First-principles data

* half-Heusler NiMnSb (F4̄3m, cubic): MACE-MPA-0 (machine-learned potential) cell volume per atom 17.3 Å3/atom [lab value: volume = 17.23 Å³/atom (diffraction)]
* Ag (R3̄m, rhombohedral): EAM (force field) cell volume per atom 17.1 Å3/atom [lab value: Ag (Fm-3m): volume = 17.05 Å³/atom (293 K, diffraction)]
* Ge3Sn3N8 (R-3m): GGA-PBE cell volume per atom 12.0 Å3/atom
* Mg₂Zn₂SnSiO₈ (Imm2, orthorhombic): GGA-PBE cell volume per atom 10.9 Å3/atom